Calculated properties

Formula & Space group & System & Functional & Remark & Result & measured \\
\hline
VTaNb & I4mm & - & PBEsol & - & density of states N(E) averaged over approximately E$_{F}$ ± 0.2 eV 1.495 states/eV per atom; avg. Fermi velocity v$_{F}$ 4.024 10⁵ m/s; G$_{VRH}$ 40.43 GPa; E$_{VRH}$ 113.4 GPa; elastic stiffness coefficient c$_{11}$ 282.7 GPa; elastic stiffness coefficient c$_{12}$ 140.8 GPa & - \\
Mg$_{2}$Pd$_{3}$Zn & P4/mmm, #123 & - & r2SCAN & - & intrinsic resistivity at 300 K 4.2 uOhm cm & - \\
Mo$_{4}$SnPb$_{3}$O$_{16}$ & R3, #146 & - & HSE06 & - & formation energy -1.76 eV per atom & - \\
Co4N & Pm-3m & +2.4% biaxial strain in the (001) plane & PBEsol & without LO-TO splitting & top zone-centre optical mode 737 cm⁻¹ & - \\
EuTi$_{2}$Ir$_{2}$ & I4/mmm, #139 & - & PBEsol & - & net spin moment 1.43 μ_B/atom & - \\
In6PAs3Sb2 & P-4m2 & - & r2SCAN & - & atomic volume 30.2 Å^3/atom & - \\
Cs$_{2}$PuBr$_{6}$ & P$\bar{3}$m1, #164 & - & r2SCAN & doubtful & average electron effective mass 2.59 mₑ & - \\
W4Cu & I4/mmm & - & r2SCAN+SOC & - & atomic volume 15.1 Å^3/atom & - \\
InAl$_{2}$P$_{2}$Sb & I$\bar{4}$m2, #119 & at 4 gigapascals & PBEsol & - & calculated direct band gap 0.932 eV & - \\
Sr$_{2}$Rh & Fm$\bar{3}$m, #225 & - & PBEsol & without LO-TO splitting & top zone-centre optical mode 127 cm⁻¹ & - \\
TaV2Ga & P4/mmm & - & PET-OMAD-S (machine-learned potential) & without LO-TO splitting & top zone-centre optical mode 263 cm⁻¹ & - \\
ZrTa$_{3}$Al$_{2}$ & Fmm2, #42 & - & PET-OMat-S (machine-learned potential) & without LO-TO splitting & top zone-centre optical mode 426 cm⁻¹ & - \\
Hf$_{2}$CrMn$_{3}$ & R$\bar{3}$m, #166 & uniaxial strain ε = +1.5% along [1$\bar{1}$00] & r2SCAN & doubtful & net spin moment 0.59 μ_B/atom & - \\
BeZn$_{3}$S$_{4}$ & P$\bar{4}$3m, #215 & - & PBEsol+D3(BJ) & - & reciprocal of the direction-averaged inverse hole effective mass 0.460 mₑ; G$_{VRH}$ 40.12 GPa; E$_{VRH}$ 104.5 GPa; elastic stiffness coefficient c$_{11}$ 121.8 GPa; elastic stiffness coefficient c$_{12}$ 71.29 GPa; elastic stiffness coefficient c$_{44}$ 54.72 GPa & - \\
FePTe & P2$_{1}$/c, #14 & lattice parameters set to FeAsTe values & LDA+U & - & calculated direct band gap 1.263 eV & - \\
In$_{3}$BN$_{3}$P & P3m1, #156 & biaxial ε$_{∥}$ = -1%, (11$\bar{2}$0) plane & MACE-MPA-0 (machine-learned potential) & without LO-TO splitting & top zone-centre optical mode 747 cm⁻¹ & - \\
BaSrAsSbO$_{6}$ & Cm, #8 & - & AFQMC & - & E$_{coh}$ 4.720 eV per atom & - \\
Al$_{5}$N$_{2}$PAs$_{2}$ & R3m, #160 & at 2 gigapascals & HSE06 & - & calculated energy gap 0.00 eV & - \\
SrCaPt$_{3}$Zn & R3m, #160 & at 15 gigapascals & PET-OMAD-S (machine-learned potential) & without LO-TO splitting & top zone-centre optical mode 295 cm⁻¹ & - \\
Mg$_{2}$AgZn$_{3}$ & R$\bar{3}$m, #166 & - & HSE06 & without LO-TO splitting & top zone-centre optical mode 266 cm⁻¹ & - \\
HfTi$_{2}$SiO$_{8}$ & Imm2, #44 & - & PBEsol & - & atomic volume 10.2 Å^3/atom & - \\
Au2 Mg1 Mn1 N2 Ni4 & I4/mmm, No. 139 & - & MACE-MPA-0 (machine-learned potential) & not the ground state & shear sound speed (polycrystalline) 2.461 km s⁻¹; Θ$_{D}$ (elastic) 358.1 K & - \\
gray elemental selenium & - & uniaxial strain ε = +2% along [0001] & r2SCAN+D3(BJ) & - & calculated direct band gap 1.020 eV & unstrained Se (P3221): smallest direct gap 1.95 eV (at an unstated temperature) \\
Rb$_{2}$InScS$_{4}$ & P2/m, #10 & - & r2SCAN & - & density ρ 3.817 g cm⁻³; average nearest-neighbour interatomic distance 2.797 Å; cell length a 6.783 Å; lattice parameter b 3.876 Å; c lattice constant 7.934 Å; conventional unit cell angle β 106.8 ° & - \\